Compound; Space group; System; observed; Method; Remark; Result
orthorhombic ordered Ga0.5Al0.5N; Pmc21, No. 26; point defect Hg_Ga, sublattice concentration 1/8; -; PBE+D3(BJ); -; "theoretical largest eigenvalue gap in the neighborhood of the Fermi level 2.260 eV; theoretical energy gap between occupied and unoccupied states 0.000 eV"
rhombohedral indium scandium gallium oxide (In2ScGaO6); R3, No. 146; -; -; DFT-LDA; -; "theoretical largest eigenvalue gap in the neighborhood of the Fermi level 2.334 eV; theoretical energy gap between occupied and unoccupied states 2.334 eV"
α-quartz germanium oxide; P3221, No. 154; -; band gap 6.6 eV (hexagonal, quartz type); HSEsol; -; "theoretical largest eigenvalue gap in the neighborhood of the Fermi level 5.022 eV; theoretical energy gap between occupied and unoccupied states 5.022 eV"
rhombohedral ordered AlP0.5As0.5; R3m, No. 160; point defect S_P, +1.2% equibiaxial strain in (0001) ∥ cubic {111}, replacing 1 in every 7; -; DFT (PBE); -; "theoretical largest eigenvalue gap in the neighborhood of the Fermi level 1.448 eV; theoretical energy gap between occupied and unoccupied states 0.000 eV"
ZrO2; Ccce; under -3.6% of biaxial strain in the (110) plane; unstrained ZrO2 (phase not stated): band gap 5.6 eV; revTPSS; -; "theoretical largest eigenvalue gap in the neighborhood of the Fermi level 3.898 eV; theoretical energy gap between occupied and unoccupied states 3.898 eV"
2H-tin(IV) sulfide; P-3m1, No. 164; point defect Hf_Sn, sublattice concentration 1/9; SnS2 (P-3m1): band gap 2.1 eV (n-type); DFT (PBE); -; "theoretical largest eigenvalue gap in the neighborhood of the Fermi level 0.848 eV; theoretical energy gap between occupied and unoccupied states 0.848 eV"
Cd2Zn3S3Te2; R3m; -; -; PBEsol+U; -; "theoretical largest eigenvalue gap in the neighborhood of the Fermi level 0.555 eV; theoretical energy gap between occupied and unoccupied states 0.555 eV"
NaO4I; C2/c; -; -; r2SCAN meta-GGA; doubtful; "theoretical largest eigenvalue gap in the neighborhood of the Fermi level 2.639 eV; theoretical energy gap between occupied and unoccupied states 2.639 eV"
tetragonal indium gallium aluminum nitride (InGa3Al2N6); P-4m2, No. 115; point defect Hg_In, sublattice concentration 1/4; -; HSE06 hybrid DFT; doubtful; "theoretical largest eigenvalue gap in the neighborhood of the Fermi level 1.072 eV; total magnetization of the cell 1 Bohr magnetons"
orthorhombic ordered Sn0.5Si0.5O2; C2221, No. 20; neutral point defect O_i, supercell of 24 atoms; -; DFT (PBEsol); -; "theoretical largest eigenvalue gap in the neighborhood of the Fermi level 2.328 eV; theoretical energy gap between occupied and unoccupied states 2.328 eV"
triclinic ordered BeZn0.5Cd1.5Te3; P1, No. 1; neutral point defect Zn_Cd (site 1 of 3), supercell of 36 atoms; -; DFT (PBEsol); -; "theoretical largest eigenvalue gap in the neighborhood of the Fermi level 1.366 eV; theoretical energy gap between occupied and unoccupied states 1.366 eV"
Hf3ZrO8; Pmm2; Ta substituting for Hf (site 2 of 2), 1 in 6; -; PBE0; -; "theoretical largest eigenvalue gap in the neighborhood of the Fermi level 4.137 eV; theoretical energy gap between occupied and unoccupied states 1.989 eV; total magnetization of the cell 0.996 Bohr magnetons; max. atomic spin moment ms 0.742 Bohr magnetons"
trigonal lanthanum yttrium oxide (La5YO9); P3m1, No. 156; -; -; vdW-DF; -; "theoretical largest eigenvalue gap in the neighborhood of the Fermi level 3.857 eV; theoretical energy gap between occupied and unoccupied states 3.857 eV"
monoclinic magnesium zinc oxide (Mg4Zn3O7); C2/m, No. 12; -; -; HSE03; -; "theoretical largest eigenvalue gap in the neighborhood of the Fermi level 3.857 eV; theoretical energy gap between occupied and unoccupied states 3.857 eV"
α-Ga2O3; R-3c; -; band gap 5.1 eV (α, corundum); HSE06@PBE; -; "theoretical largest eigenvalue gap in the neighborhood of the Fermi level 3.962 eV; theoretical energy gap between occupied and unoccupied states 3.962 eV"
HfSSe; P3m1; neutral Hf vacancy, 27-atom cell; -; PBE0@PBE; -; "theoretical largest eigenvalue gap in the neighborhood of the Fermi level 2.439 eV; theoretical energy gap between occupied and unoccupied states 2.439 eV"
Al2Se2ClBr; Pmm2; under -1.2% of biaxial strain in the (001) plane (on the ordered crystal's own axes); -; B3LYP; -; "theoretical largest eigenvalue gap in the neighborhood of the Fermi level 2.349 eV; theoretical energy gap between occupied and unoccupied states 2.349 eV"
Y2TaNbO8; C2; neutral Nb interstitial, 24-atom cell; -; HSE06@PBE; -; "theoretical largest eigenvalue gap in the neighborhood of the Fermi level 3.084 eV; theoretical energy gap between occupied and unoccupied states 1.129 eV; total magnetization of the cell 0.999 Bohr magnetons; max. atomic spin moment ms 0.285 Bohr magnetons"
tetragonal ordered Mg0.6Zn0.4O; I4/mmm, No. 139; -; -; WC; -; "theoretical largest eigenvalue gap in the neighborhood of the Fermi level 2.341 eV; theoretical energy gap between occupied and unoccupied states 2.341 eV"
tetragonal ordered Hf0.5Zr0.5SiO4; I-4, No. 82; neutral point defect Vac_O (site 1 of 2), supercell of 24 atoms; -; DFT (PBEsol); -; "theoretical largest eigenvalue gap in the neighborhood of the Fermi level 2.303 eV; theoretical energy gap between occupied and unoccupied states 2.303 eV"
trigonal ordered In0.5Ga0.5N; P3m1, No. 156; -; In0.5Ga0.5N (alloy, wurtzite, P63mc): band gap 1.75 eV (film, 295 K, optical absorption); DFT (PBE); -; "theoretical largest eigenvalue gap in the neighborhood of the Fermi level 0.294 eV; theoretical energy gap between occupied and unoccupied states 0.294 eV"
trigonal Bi3GeSbSe7; P3m1, No. 156; -; -; r2SCAN0; -; "theoretical largest eigenvalue gap in the neighborhood of the Fermi level 1.475 eV; theoretical energy gap between occupied and unoccupied states 1.475 eV"
rhombohedral chromium gallium oxide (CrGaO3); R3c, No. 161; -; -; HSE06 hybrid DFT; -; "theoretical largest eigenvalue gap in the neighborhood of the Fermi level 4.396 eV; theoretical energy gap between occupied and unoccupied states 4.396 eV; max. atomic spin moment ms 2.900 Bohr magnetons"
t-hafnium dioxide; -; point defect F_O, doped with 12.5% fluorine and biaxially strained by -3% in the (001) plane; undoped HfO2 (monoclinic, P21/c): band gap 5.7 eV; HSE06 hybrid DFT; doubtful: the moment doesn't fit the electron count, so bands are partly filled on this k-mesh; "theoretical largest eigenvalue gap in the neighborhood of the Fermi level 4.578 eV; theoretical energy gap between occupied and unoccupied states 0.000 eV; total magnetization of the cell 0.853 Bohr magnetons; max. atomic spin moment ms 0.204 Bohr magnetons"